First-principles data

Formula & Symmetry & Theory & Remark & Result & observed \\
\hline
NbWC & P3m1, trigonal & MACE-MPA-0 (machine-learned potential) & - & shear modulus (Hill average) 65.78 GPa; Young's modulus (Hill average) 181.1 GPa; elastic constant C11 385.8 GPa; elastic constant C12 173.5 GPa; elastic constant C13 169.6 GPa; elastic constant C33 402.6 GPa & - \\
ordered Cd0.25Hg0.75S & P-43m, cubic & PBE & doubtful & shear modulus (Hill average) 15.52 GPa; Young's modulus (Hill average) 43.11 GPa; transverse speed of sound in a polycrystal 1.522 km/s; elastic Debye temperature 172.7 K & - \\
ordered Hg0.2Zn0.8Se0.8Te0.2 & Imm2, orthorhombic & Stillinger-Weber (force field) & - & shear modulus (Hill average) 27.38 GPa; Young's modulus (Hill average) 72.31 GPa; Poisson's ratio (Hill average) 0.320; longitudinal speed of sound in a polycrystal 4.147 km/s; transverse speed of sound in a polycrystal 2.132 km/s; elastic Debye temperature 243.2 K & - \\
GaP & - & PBE & - & shear modulus (Hill average) 52.03 GPa; Young's modulus (Hill average) 127.6 GPa; elastic constant C11 127.8 GPa; elastic constant C12 52.56 GPa; elastic constant C44 64.68 GPa; Poisson's ratio (Hill average) 0.226 & shear modulus = 56 GPa (polycrystal, 298 K), Young's modulus = 142.9 GPa (zincblende, isotropic polycrystal average), C11 = 140.5 GPa (quoted from Yogurtcu et al. 1981), C12 = 62.5 GPa (cubic, single crystal), C44 = 70.5 GPa (cubic, single crystal), Poisson's ratio = 0.31 (single crystal) \\
Ag2PdSn & Pmmn, orthorhombic & PET-OMAD-S (machine-learned potential) & - & shear modulus (Hill average) 31.65 GPa; Young's modulus (Hill average) 87.06 GPa; Poisson's ratio (Hill average) 0.375; longitudinal speed of sound in a polycrystal 3.850 km/s; transverse speed of sound in a polycrystal 1.721 km/s; elastic Debye temperature 224.3 K & - \\
Al6As2PSb3 & P31m, trigonal & PBE & - & shear modulus (Hill average) 33.13 GPa; Young's modulus (Hill average) 83.43 GPa; highest zone-centre vibration of the computed cell 389.1 cm⁻¹; energy of mixing from Al2AsSb and Al2PSb in the P3m1 structure -1.119 meV/atom & - \\
HfTa2Mo2C5 & C2/m, monoclinic & MACE-MPA-0 (machine-learned potential) & - & shear modulus (Hill average) 188.6 GPa; Young's modulus (Hill average) 475.8 GPa; Poisson's ratio (Hill average) 0.261; longitudinal speed of sound in a polycrystal 7.043 km/s; transverse speed of sound in a polycrystal 4.003 km/s; elastic Debye temperature 592.5 K & - \\
ordered In0.5Ga0.25Al0.25Sb0.25As0.75 & Cm, monoclinic & PET-OMAD-S (machine-learned potential) & - & shear modulus (Hill average) 25.59 GPa; Young's modulus (Hill average) 66.11 GPa; highest zone-centre vibration of the computed cell 324.6 cm⁻¹; energy of mixing from In2GaAlSb4 and In2GaAlAs4 in the Cm structure 26.46 meV/atom & - \\
MgPbSSe & R3m, rhombohedral & PET-OMat-S (machine-learned potential) & - & shear modulus (Hill average) 29.34 GPa; Young's modulus (Hill average) 74.86 GPa; elastic constant C11 87.97 GPa; elastic constant C12 36.13 GPa; elastic constant C13 38.95 GPa; elastic constant C33 97.28 GPa & - \\
In4SbAs3 & P-43m & PBE & doubtful: the k-mesh, or the interpolation on it, may be too coarse & shear modulus (Hill average) 17.63 GPa; Young's modulus (Hill average) 46.76 GPa; Poisson's ratio (Hill average) 0.326; Vickers hardness (empirical estimate) 2.662 GPa; longitudinal speed of sound in a polycrystal 3.596 km/s; transverse speed of sound in a polycrystal 1.826 km/s & - \\
CoRu2Ni2Si10 & Imm2, orthorhombic & MACE-MPA-0 (machine-learned potential) & - & shear modulus (Hill average) 28.66 GPa; Young's modulus (Hill average) 81.37 GPa; highest zone-centre vibration of the computed cell 377.9 cm⁻¹; Poisson's ratio (Hill average) 0.420; longitudinal speed of sound in a polycrystal 6.319 km/s; transverse speed of sound in a polycrystal 2.351 km/s & - \\
Ge2SnN4 & R3m, rhombohedral & PBE & - & shear modulus (Hill average) 117.5 GPa; Young's modulus (Hill average) 291.1 GPa; elastic constant C11 370.3 GPa; elastic constant C12 111.5 GPa; elastic constant C13 78.33 GPa; elastic constant C33 393.9 GPa & - \\